## Ga₂Te₂ClI, sheet, biaxial in-plane strain ε = +0.75%
GGA-PBEsol results
hole mass (harmonic mean over directions): 0.365 m_e
energy relative to the unstrained cell: 0.367 meV/atom
mean in-plane stress, positive in tension: 0.339 N/m

## HfSn₂S₅Se (space group P3m1, No. 156)
PET-OMAD-S (machine-learned potential) results
remark: doubtful: it includes the strain energy of another functional's geometry
energy of formation: -0.8 eV/atom

## Ta₄VC₅ (space group R3̄m, No. 166), (0001)-plane biaxial strain: -1%
GGA-PBE results
volume: 11 Å³/atom

## InGaAlP₃ (space group Cm, No. 8)
DFT-LDA results
calculated band gap: 1.4 eV

## In₃N₂Sb (space group Imm2, No. 44)
PET-OMat-S (machine-learned potential) results
volume: 21 Å³/atom

## MgZn₃O₄ (space group Pmm2, No. 25), pressure: 10 GPa
GGA-PBE results
calculated band gap: 1.4 eV
lab value: Mg0.25Zn0.75O (alloy, wurtzite, P63mc): band gap = 3.8 eV (film, 300 K, optical absorption)

## Ag₂Mg₂CO (space group R3m, No. 160), (0001)-plane biaxial strain: -0.8%
SevenNet-l3i5 (machine-learned potential) results
volume: 16 Å³/atom

## CrB-type CaSi, -3% [010] uniaxial strain, lateral dimensions fixed
GGA-PBE results
mean distance to the nearest neighbour: 2.739 Å
shortest distance from Ca to its first shell of neighbours: 3.038 Å
longest distance from Ca to its first shell of neighbours: 3.902 Å

## SrCaRu₂O₆ (space group I4̄2m, No. 121), uniaxial [100] strain of +3%
DFT-LDA results
net moment: 0.3 μB/atom

## Bi₂SeS₂, sheet
HSE results
ionization energy: 5.5 eV

## Ge₂As₂Te₅ (space group P3̄m1, No. 164), (0001)-plane biaxial strain: +2%
rev-vdW-DF2 results
strain normal to the (0001) plane: -2.208 %

## wurtzite GaSb, (101̄0)-plane biaxial strain: -3%
PBE+D3(BJ) results
lowest optical phonon at the zone centre (negative if imaginary): 21.88 cm⁻¹

## Ni3GeSi2 (space group Pm), -1% uniaxial strain along [001]
r²SCAN results
volume: 12 Å³/atom

## MnBr₂ (space group C2/m, No. 12)
DFT-LDA results
calculated band gap: 1.6 eV
lab value: MnBr2 (P-3m1): band gap = 5.1 eV (film, 2 layers, 1.7 K, scanning tunnelling spectroscopy)

## MgSn₅O₆ (space group Pm, No. 6), pressure: 2.5 GPa
PBE+D3(BJ) results
calculated smallest direct gap: 1.018 eV

## K₂Sn₂AsSb (space group P3m1, No. 156), +2% [11̄00] uniaxial strain, lateral dimensions fixed
DFT-LDA results
calculated smallest direct gap: 0.402 eV